DFT results

Formula, Space group, System, Functional, Remark, Result, measured
BaCoF4, Cmc21, -, r²SCAN, in its own antiferromagnetic order, total magnetic moment per atom 0.00 Bohr magnetons per atom, -
thenardite-type Cd₂SiO₄, -, -, r²SCAN+rVV10, -, cell volume per atom 12.4 Å3/atom, -
cubic BaF₂, Fm-3m, -, vdW-DF3-opt2, -, isotropic modulus of rigidity 24.9 GPa; orientation-averaged Young's modulus 65.6 GPa; Poisson's ratio (polycrystalline average) 0.318; elastic constant C11 92.8 GPa; elastic constant C12 43.8 GPa; elastic constant C13 43.8 GPa, "shear modulus 25.1 GPa (frankdicksonite, 298 K), Young's modulus 65.4 GPa (298 K, Hill average of single-crystal elastic constants), Poisson's ratio 0.31 (cubic, polycrystal, 293 K), C11 90.7 GPa (293 K), C12 41 GPa (frankdicksonite, single crystal, 298 K)"
Ba2ZrS4, I4/mmm, -, revTPSS, -, cell length a 4.974 Å; cell length c 15.774 Å, "a = 4.854, c = 15.911 Å (single crystal, 100 K, single-crystal X-ray diffraction)"
rock-salt MgO, -, -, optB88-vdW, -, ν_TO(Γ) 382 1/cm, "zone-centre TO phonon 401 cm⁻¹ (295 K, from oscillator fit to reflectance, infrared reflectance)"
CsLu₇Se₁₁, Cmce, -, rev-vdW-DF2, -, formation energy from the elements -1.82 eV/atom, -
B20 MnSi, P2₁3, -, "PET-OMATPES (a learned potential that was trained on r²SCAN), at its own relaxed structure and not DFT's", -, formation energy from the elements -0.39 eV/atom, formation enthalpy -14.48 kcal/mol (298 K)
CdSiO₃, P2₁/c, -, r²SCANh, -, calculated E_g 4.23 eV, "band gap 5.1 eV (powder, 10 K, synchrotron UV-VUV luminescence excitation edge)"
Ti₃AlC₂ MAX phase, -, -, OFR2, -, P-wave velocity 9.01 km s⁻¹; transverse sound velocity v_t 5.62 km s⁻¹; Debye temp. 792 K, "longitudinal speed of sound 8880 m/s (312 MAX phase), transverse speed of sound 5.44 km/s (polycrystal, ultrasonic pulse-echo), Debye temperature 765 K (312 MAX phase, calorimetric)"
HgCl₂, Pnma, -, r²SCAN, -, cohesive energy 1.81 eV/atom, cohesive energy 529 kJ/mol (enthalpy of atomisation at 298 K)
orthorhombic LaGaO3, Pnma, -, r²SCAN+rVV10, -, elastic constant C33 342 GPa; elastic constant C44 107 GPa; elastic constant C66 88.4 GPa, -
Ni₂NbSn, Fm-3m, -, RPBE, -, formation energy from the elements -0.17 eV/atom, -
Tl₂BiP₂S₇, C2/c, -, GGA-PBE, -, cell volume per atom 28.3 Å3/atom, "volume 25.30 Å³/atom (175 K, diffraction)"
LaCoGe3, I4mm, -, LAK, -, total magnetic moment per atom 0.00 Bohr magnetons per atom, -
ZnAs₂, P2₁/c, on the r2SCAN structure, QSGW, -, calculated E_g (direct) 1.22 eV, band gap 0.9 eV (298 K)
NdScO₃, Pnma, -, LAK, 4f levels left out, calculated E_g (direct) 5.01 eV, "NdScO3 (Pnma): band gap 5.52 eV (film, ellipsometry)"
Bi₂MoO₆, P2₁/c, -, r²SCAN0, -, cell length a 17.235 Å; cell parameter along the b axis 22.479 Å; cell length c 5.599 Å; lattice angle β 90.67 °, -
wurtzite BeO, -, -, vdW-DF2, -, calculated E_g 7.65 eV, band gap 10.6 eV (wurtzite)
Cr₂N, P-31m, -, PBE0, -, site-resolved spin magnetic moment of Cr 2.55 Bohr magnetons, -
rock-salt CaTe, Fm-3m, -, BEEF-vdW, -, elastic constant C33 75.8 GPa; elastic constant C44 18.9 GPa; elastic constant C66 18.9 GPa, -
covellite CuS, P63/mmc, -, AM05, without LO-TO splitting, top zone-centre optical mode 452 1/cm, "CuS (P63/mmc): highest zone-centre phonon 475 cm⁻¹ (film, Raman spectroscopy)"
Tl₃CuNb₂Se₁₂, P2₁/c, -, BEEF-vdW, -, formation energy from the elements -0.47 eV/atom, -
chalcopyrite CuAlS₂, I-42d, -, B3LYP, -, cell volume per atom 19.4 Å3/atom, volume 18.57 Å³/atom (diffraction)
clinopyroxene LiCrGe₂O₆, P2₁/c, -, r²SCAN+D3, -, formation energy from the elements -2.09 eV/atom, -